Computed values

orthorhombic RuCo4Ni [Amm2, #38] by GGA-PBEsol => net magnetic moment μ 1.02 Bohr magnetons per atom
Ga4NP2As [Cm] by HSE12 => calculated lowest direct band-gap energy E_dir 0.714 eV
rhombohedral ScOF [R-3m, #166] by SevenNet-0 (machine-learned potential) => volume 11.2 Å^3/atom [experimental value: ScOF (P21/c): volume 11.46 Å³/atom (diffraction)]
orthorhombic CsScTe2 [Ama2, #40], at the lattice parameters of CsAlTe2 by r²SCAN => calculated band gap E_g 1.51 eV